Crystal & Symmetry & Case & measured & Functional & Remark & Result \\
\hline
h-boron nitride & - & -0.8% strain applied along the [1$\bar{1}$00] axis & - & r2SCAN & doubtful & hole effective mass (harmonic mean over directions) 1.242 m0 \\
LiCaAlF$_{6}$ (LiCAF) & P$\bar{3}$1m, trigonal & - & LiCaAlF6 (P-31c): volume 11.63 Å³/atom (diffraction) & PBE & - & mean atomic volume 13 Å³ per atom \\
ordered Sn$_{0.5}$Ge$_{0.5}$Se$_{0.5}$Te$_{0.5}$ & Pmm2, orthorhombic & biaxial ε$_{∥}$ = +1.5%, (001) plane & - & PET-MAD-S 1.6 (machine-learned potential) & - & lowest zone-center optical phonon frequency (negative if imaginary) -52.91 1/cm \\
NiSiAs & F-43m & - & - & PBEsol & without LO-TO splitting & highest optical phonon frequency at Γ 233 1/cm \\
Tl$_{2}$MnGeTe$_{4}$ & I$\bar{4}$2m, tetragonal & biaxial ε$_{∥}$ = +1.2%, (001) plane & - & SevenNet-0 (machine-learned potential) & - & energy relative to the unstrained structure 0.995 meV atom⁻¹; average in-plane stress (σ$_{xx}$ + σ$_{yy}$)/2 (tensile > 0) 0.403 GPa \\
WReS4 & P-6m2 & - & - & LDA (VWN) & - & DOS within ~0.2 eV of E$_{F}$ 0.584 states/eV per atom \\
YLuO3 & R-3c & - & - & PBE & - & electron effective mass 0.46 m0 \\
GeSSe & Cc, monoclinic & -3% uniaxial deformation along [001], cell otherwise fixed & - & r2SCAN & - & computed bandgap energy 2.2 eV \\
TeMoO6 & P4mm & - & - & PET-MAD-S 1.6 (machine-learned potential) & - & mean atomic volume 14 Å³ per atom \\
ordered Ge$_{1.5}$Si$_{1.5}$N$_{4}$ & Imm2, orthorhombic & biaxial ε$_{∥}$ = +1%, (001) plane & - & PBE0@PBE & - & computed bandgap energy 4.1 eV \\
ordered InP$_{0.2}$As$_{0.8}$ & I$\bar{4}$, tetragonal & biaxial ε$_{∥}$ = -2%, (001) plane & - & PBEsol & - & strain component in the direction normal to (001) 2.212 % \\
AgAuO & Cmme, orthorhombic & - & - & PBE & - & hole effective mass (harmonic mean over directions) 0.304 m0 \\
Ti$_{6}$InSb & P$\bar{6}$m2, hexagonal & under an applied pressure of 7.5 GPa & - & r2SCAN & - & lattice parameter a 5.771 Å; lattice parameter c 4.678 Å; crystal density 6.447 g/cm3; mean nearest-neighbour (NN) spacing 2.857 Å; mean distance d$_{avg}$ of the 12 nearest atoms from the In site 2.886 Å \\
MnFe$_{6}$Co & P4/mmm, tetragonal & biaxial ε$_{∥}$ = -0.5%, (001) plane & - & PBEsol & - & total magnetic moment per atom 2.1 μB per atom \\
TiGe2O6 & C2 & - & - & WC & - & computed bandgap energy 3.8 eV \\
PdCoNi$_{6}$ & P4/mmm, tetragonal & - & - & MACE-MPA-0 (machine-learned potential) & - & mean atomic volume 12 Å³ per atom \\
TiSi2O6 & C222 & on the lattice of SnSi2O6 & - & PBE0 & - & computed min. direct gap 6.656 eV \\
Mg$_{3}$Pb$_{2}$SiCl$_{18}$ & - & ultrathin sheet & - & PBEsol & - & valence band maximum below the vacuum level 7.9 eV \\
ordered Sn$_{0.5}$Si$_{0.5}$O$_{2}$ & I4$_{1}$md, tetragonal & - & - & HSE06+D3(BJ)-ATM & - & computed bandgap energy 4.3 eV \\
Fe$_{3}$PtPd$_{4}$ & P4/mmm, tetragonal & - & - & EAM (force field) & - & mean atomic volume 14 Å³ per atom \\
6H-zinc sulfide & P6$_{3}$mc, hexagonal & - & ZnS (F-43m): longitudinal speed of sound 5.398 km/s (295 K, Voigt-Reuss-Hill average of measured elastic constants), transverse speed of sound 2.776 km/s (295 K, Voigt-Reuss-Hill average of measured elastic constants); ZnS (phase not stated): Poisson's ratio 0.3, Debye temperature 315 K & r2SCAN & - & c$_{33}$ 147.5 GPa; c$_{44}$ 30.60 GPa; Hill-averaged Poisson ratio 0.303; longitudinal sound velocity v$_{l}$ (polycrystalline) 5.521 km/s; polycrystalline shear wave velocity 2.936 km/s; θ$_{D}$ from the mean sound velocity 362.4 K \\
fluorite hafnium oxide & - & under an applied pressure of 12 GPa & HfO2 (Fm-3m) at ambient pressure: static permittivity 22 (single crystal, 298 K, stabilized with 15% yttria) & PBEsol & - & static dielectric constant κ 29 \\
GeS$_{2}$ (germanium disulfide) & Pa$\bar{3}$, cubic & cell parameters taken from SnS$_{2}$ & unstrained GeS2 (amorphous): optical gap 3.07 eV & HSE03 & - & computed bandgap energy 0.0 eV \\
Sr$_{3}$CrN$_{3}$ & P6$_{3}$/m, hexagonal & under an applied pressure of 10 GPa & - & r2SCAN & - & DOS within ~0.4 eV of E$_{F}$ 0.247 states/eV per atom \\